Task: estimate the PBEsol result for CoFe in R-3m (started as R-3m).
Answer: density of states within about 0.2 eV of the Fermi level 1.086 states/eV per atom, spin polarisation near the Fermi level -56.86 % and largest spin moment on one atom 2.519 μB
In experiments on CoFe (Pm-3m), the ordered moment is 2.9 μB (for Fe, ordered alloy, neutron diffraction and magnetometer).

Q: What does PBEsol give for ordered Sc0.8In0.2N in R-3m (+1.12% shear strain between [0001] and [1-100])?
A: The hole mass (harmonic mean over directions) is 0.382 m_e, the energy relative to the unstrained cell is 0.544 meV/atom and the shear stress is 1.357 GPa.

Q: What does PBEsol give for Br2HNaZn in Pmmm (at 10 GPa)?
A: The volume is 16.3 Å³/atom.

Q: What does PET-OMAD-S (machine-learned potential) give for AlGaN5ScY2 in Cm (-1.5% uniaxial strain along [100])?
A: The energy relative to the unstrained cell is 2.365 meV/atom and the uniaxial stress, positive in tension is -3.873 GPa.

Task: estimate the optB88-vdW result for B2 AgSc in Pm-3m.
Answer: volume 19.9 Å³/atom
In the lab, AgSc (Pm-3m) shows a volume of 19.86 Å³/atom (diffraction).

Q: What does PBE give for ordered Hf0.5Zr0.5Se2 in P21/m (-3% uniaxial strain along [100])?
A: The volume is 23.3 Å³/atom.

Task: estimate the r2SCAN result for AlNaPt3 in P6/mmm.
Answer: formation energy -0.66 eV/atom

Q: What does PET-OMat-S (machine-learned potential) give for Zn2SeTe in P3m1?
A: The lowest optical phonon at the zone centre (negative if imaginary) is 42.99 cm⁻¹.

Task: estimate the PBE result for TaAg3 in Pm-3m (+1.5% uniaxial strain along [111]).
Answer: volume 18.1 Å³/atom

Q: What does HSE06 give for a sheet of HfZrSnSe6?
A: The computed smallest direct gap is 1.266 eV.

Task: estimate the MACE-MPA-0 (machine-learned potential) result for GeSi2O6 in C2.
Answer: volume 13.6 Å³/atom

Task: estimate the PET-MAD-S 1.6+D3(BJ) (machine-learned potential) result for ordered W0.25Mo0.75S1.75Se0.25 in P3m1 (-4.5% uniaxial strain along [1-100]).
Answer: energy relative to the unstrained cell 25.32 meV/atom and uniaxial stress, positive in tension -10.35 GPa

Q: What does PET-MAD-S 1.6 (machine-learned potential) give for Na4Au2SbAs in Amm2?
A: The bulk modulus is 26 GPa.

Task: estimate the SevenNet-l3i5 (machine-learned potential) result for elemental silicon (Si).
Answer: Vickers hardness (empirical estimate) 7.273 GPa, longitudinal speed of sound in a polycrystal 8.284 km/s, transverse speed of sound in a polycrystal 4.593 km/s and elastic Debye temperature 557.2 K
As measured, it has a microindentation hardness of 11.27 GPa, a longitudinal speed of sound of 8433 m/s (diamond structure), a transverse speed of sound of 5420 m/s, or 5.42 km/s (average value) and a Debye temperature of 640 K (diamond, 300 K).

Task: estimate the LAK result for Si8TaTi7 in Pmmm (remark: doubtful: it includes the strain energy of another functional's geometry).
Answer: formation energy -0.38 eV/atom

Q: What does r2SCAN give for C6TaV4W in P-6 (+1.6% biaxial strain in the (0001) plane, other dimensions held)?
A: The computed band gap is 0.00 eV.

Q: What does PBE give for ordered Sc0.8Al0.2N in I4/mmm?
A: The formation energy is -1.69 eV/atom.

Q: What does AM05 give for ordered Si0.5Sn0.5 in R3m (+3.6% shear strain between [1-100] and [11-20])?
A: The computed band gap is 0.00 eV.

Task: estimate the PBE result for HNaNb2O6 in R3.
Answer: density 4.139 g/cm³, mean distance to the nearest neighbour 1.783 Å, lattice constant a 5.399 Å, lattice constant c 14.58 Å and mean distance from the H site to its 6 nearest neighbours 2.135 Å

Q: What does r2SCAN give for In2AlGaP2As2 in Fmm2?
A: The computed smallest direct gap is 1.243 eV.

Task: estimate the PBEsol result for H2SeSi in P4/mmm.
Answer: density of states within about 0.2 eV of the Fermi level 0.318 states/eV per atom and mean Fermi velocity 6.635 10⁵ m/s

Task: estimate the PBEsol result for MgAg2SiSe4 in I-4.
Answer: density 4.945 g/cm³, mean distance to the nearest neighbour 2.410 Å, lattice constant a 5.893 Å, lattice constant c 11.29 Å and mean distance from the Se site to its first shell of neighbours 2.296 Å

Task: estimate the LDA result for CoGe2MnRu2 in P3m1.
Answer: density of states within about 0.2 eV of the Fermi level 0.497 states/eV per atom, spin polarisation near the Fermi level 68.74 % and largest spin moment on one atom 2.943 μB

Task: estimate the RPBE result for NaPb in R-3m.
Answer: computed band gap 0.00 eV

Q: What does PBE give for CuIrNi in Fmm2?
A: The computed band gap is 0.00 eV.

Q: What does PET-OMat-S+D3(BJ) (machine-learned potential) give for C2SiZr in P3m1 (P3m1 order with 25% unlike pairs)?
A: The volume is 13.2 Å³/atom.

Q: What does PBE give for PdSi2Ti in P21/m (-1.6% biaxial strain in the (100) plane)?
A: The volume is 15.0 Å³/atom.

Q: What does optB86b-vdW give for germanium (Ge) (remark: without LO-TO splitting)?
A: The highest zone-center phonon frequency is 275 cm-1.
In the lab, it shows a highest zone-centre phonon of 301 cm⁻¹ (diamond type, Raman scattering).

Task: estimate the PBE result for ordered PbZr0.5Ti0.5O3 in I4mm (remark: doubtful: it includes the strain energy of another functional's geometry).
Answer: formation energy -2.35 eV/atom

Task: estimate the MACE-MPA-0 (machine-learned potential) result for NaReO4 in I41/a (+2.4% biaxial strain in the (001) plane).
Answer: volume 15.8 Å³/atom

Task: estimate the LDA (VWN) result for tungsten(IV) selenide (WSe2) in P63/mmc (on the lattice of WS2).
Answer: computed smallest direct gap 1.333 eV
When unstrained WSe2 (P63/mmc) is measured, the smallest direct gap is 1.62 eV (300 K, piezoreflectance).

Task: estimate the MACE-MPA-0 (machine-learned potential) result for ordered LiTa0.5Nb0.5O3 in C2.
Answer: formation energy -2.71 eV/atom